Computed values

According to MACE-MPA-0 (machine-learned potential), Ta5Mo3 (space group Im-3m) has an aggregate compressional wave velocity VP of 4.771 km/s, a polycrystalline transverse sound velocity of 2.052 km/s and a Debye characteristic temperature from elastic data of 267.6 K.
At the DFT (PBEsol) level, Ba4Zn4SiGePb2 (space group Imm2) shows an aggregate compressional wave velocity VP of 3.449 km/s, a polycrystalline transverse sound velocity of 2.014 km/s and a Debye characteristic temperature from elastic data of 216.1 K.
At the DFT (PBEsol) level, Hf2ZrTa3Cr6 (space group Cmmm) shows an aggregate compressional wave velocity VP of 4.602 km/s, a polycrystalline transverse sound velocity of 2.231 km/s and a Debye characteristic temperature from elastic data of 301.1 K.
According to HSE06 hybrid DFT, Gd3Cu2AgO6 (space group C2/m) has an aggregate compressional wave velocity VP of 4.888 km/s, a polycrystalline transverse sound velocity of 2.241 km/s and a Debye characteristic temperature from elastic data of 295.2 K.
According to DFT (PBEsol), HfZrPt2Ga4 (space group Amm2) has an aggregate compressional wave velocity VP of 4.537 km/s, a polycrystalline transverse sound velocity of 2.309 km/s and a Debye characteristic temperature from elastic data of 303.1 K.
According to PET-OMAD-S (machine-learned potential), MgZrIrIn (space group F-43m) has an aggregate compressional wave velocity VP of 4.388 km/s, a polycrystalline transverse sound velocity of 2.048 km/s and a Debye characteristic temperature from elastic data of 263.4 K.
According to DFT (PBEsol), La2Au2S5O (space group P1) has an aggregate compressional wave velocity VP of 3.658 km/s, a polycrystalline transverse sound velocity of 1.644 km/s and a Debye characteristic temperature from elastic data of 197.2 K.
At the MACE-MPA-0 (machine-learned potential) level, YLaIrZn (space group F-43m) shows an aggregate compressional wave velocity VP of 3.658 km/s, a polycrystalline transverse sound velocity of 1.700 km/s and a Debye characteristic temperature from elastic data of 200.7 K.
At the DFT (PBEsol) level, Cs2Rb6TeSe3 (space group Fmm2) shows an aggregate compressional wave velocity VP of 2.518 km/s, a polycrystalline transverse sound velocity of 1.308 km/s and a Debye characteristic temperature from elastic data of 122.2 K.
According to DFT (PBEsol), CrMoNi8 (space group P4/m) has an aggregate compressional wave velocity VP of 6.482 km/s, a polycrystalline transverse sound velocity of 3.399 km/s and a Debye characteristic temperature from elastic data of 511.6 K.
According to DFT (PBEsol), TaTi3C2 (space group Pm) has an aggregate compressional wave velocity VP of 5.775 km/s, a polycrystalline transverse sound velocity of 2.744 km/s and a Debye characteristic temperature from elastic data of 390.5 K.
At the HSE06 hybrid DFT level, SnSi5 (space group C2/m) shows an aggregate compressional wave velocity VP of 7.095 km/s, a polycrystalline transverse sound velocity of 4.231 km/s and a Debye characteristic temperature from elastic data of 495.9 K.
According to MACE-MPA-0 (machine-learned potential), CsPd2H (space group Fd-3m) has an aggregate compressional wave velocity VP of 3.245 km/s, a polycrystalline transverse sound velocity of 1.423 km/s and a Debye characteristic temperature from elastic data of 178.2 K.
According to DFT (PBEsol), V2CuPd5 (space group I4/mmm) has an aggregate compressional wave velocity VP of 5.347 km/s, a polycrystalline transverse sound velocity of 2.663 km/s and a Debye characteristic temperature from elastic data of 371.4 K.
According to PET-OMat-S+D3(BJ) (machine-learned potential), NbRuAs (space group F-43m) has an aggregate compressional wave velocity VP of 5.614 km/s, a polycrystalline transverse sound velocity of 2.733 km/s and a Debye characteristic temperature from elastic data of 353.7 K.
According to DFT (PBEsol), Mn2PdGe (space group P4/mmm) has an aggregate compressional wave velocity VP of 4.976 km/s, a polycrystalline transverse sound velocity of 2.663 km/s and a Debye characteristic temperature from elastic data of 375.0 K.
According to DFT (PBEsol), TaW4Ti (space group Cmm2) has an aggregate compressional wave velocity VP of 4.840 km/s, a polycrystalline transverse sound velocity of 2.492 km/s and a Debye characteristic temperature from elastic data of 329.5 K.
At the MACE-MPA-0 (machine-learned potential) level, Mg2ScAg (space group F-43m) shows an aggregate compressional wave velocity VP of 4.885 km/s, a polycrystalline transverse sound velocity of 2.629 km/s and a Debye characteristic temperature from elastic data of 318.1 K.
At the DFT (PBEsol) level, ordered LiTe0.75S0.25 (space group P1) shows an aggregate compressional wave velocity VP of 3.306 km/s, a polycrystalline transverse sound velocity of 1.712 km/s and a Debye characteristic temperature from elastic data of 197.4 K.
At the DFT (PBEsol) level, GaAl2As3 (space group C222) shows an aggregate compressional wave velocity VP of 5.442 km/s, a polycrystalline transverse sound velocity of 3.096 km/s and a Debye characteristic temperature from elastic data of 361.4 K.
At the DFT-LDA level, Cs2KAl3Bi3H3 (space group R3) shows an aggregate compressional wave velocity VP of 3.151 km/s, a polycrystalline transverse sound velocity of 1.838 km/s and a Debye characteristic temperature from elastic data of 202.6 K.
According to DFT (PBEsol), BaSr3Zn4In4 (space group Pm) has an aggregate compressional wave velocity VP of 3.460 km/s, a polycrystalline transverse sound velocity of 1.974 km/s and a Debye characteristic temperature from elastic data of 219.7 K.
At the DFT (PBEsol) level, Ga3AlSb2As2 (space group Amm2) shows an aggregate compressional wave velocity VP of 4.514 km/s, a polycrystalline transverse sound velocity of 2.570 km/s and a Debye characteristic temperature from elastic data of 288.4 K.
At the EAM (force field) level, Ta3Ni (space group Pm-3n) shows an aggregate compressional wave velocity VP of 3.554 km/s, a polycrystalline transverse sound velocity of 1.608 km/s and a Debye characteristic temperature from elastic data of 211.8 K.
According to DFT (PBEsol), MoCu4Al (space group Cmmm) has an aggregate compressional wave velocity VP of 5.536 km/s, a polycrystalline transverse sound velocity of 2.721 km/s and a Debye characteristic temperature from elastic data of 391.3 K.
At the PET-OMat-S (machine-learned potential) level, NbNiCo4 (space group F-43m) shows an aggregate compressional wave velocity VP of 5.665 km/s, a polycrystalline transverse sound velocity of 2.910 km/s and a Debye characteristic temperature from elastic data of 423.4 K.
According to PET-OMat-S (machine-learned potential), SrLaAgCu (space group F-43m) has an aggregate compressional wave velocity VP of 3.327 km/s, a polycrystalline transverse sound velocity of 1.776 km/s and a Debye characteristic temperature from elastic data of 196.8 K.
At the DFT (PBEsol) level, Cs2Rb2BeAsP (space group R3m) shows an aggregate compressional wave velocity VP of 2.628 km/s, a polycrystalline transverse sound velocity of 1.343 km/s and a Debye characteristic temperature from elastic data of 132.9 K.
According to r2SCAN meta-GGA, GdSc5TeO12 (space group P1) has an aggregate compressional wave velocity VP of 7.291 km/s, a polycrystalline transverse sound velocity of 3.918 km/s and a Debye characteristic temperature from elastic data of 571.2 K.
According to MACE-MPA-0 (machine-learned potential), Ti3Ir (space group Fm-3m) has an aggregate compressional wave velocity VP of 5.210 km/s, a polycrystalline transverse sound velocity of 2.229 km/s and a Debye characteristic temperature from elastic data of 301.1 K. Experiment gives Ti3Ir (Pm-3n) a Debye temperature of 239 K (polycrystal, calorimetric, T³ term of the low-temperature heat capacity).
According to DFT (PBEsol), Al2ScPd2 (space group C2/m) has an aggregate compressional wave velocity VP of 5.518 km/s, a polycrystalline transverse sound velocity of 2.957 km/s and a Debye characteristic temperature from elastic data of 386.4 K.
At the DFT (PBEsol) level, Ti2VSi2Ge (space group Cmmm) shows an aggregate compressional wave velocity VP of 6.319 km/s, a polycrystalline transverse sound velocity of 3.080 km/s and a Debye characteristic temperature from elastic data of 426.9 K.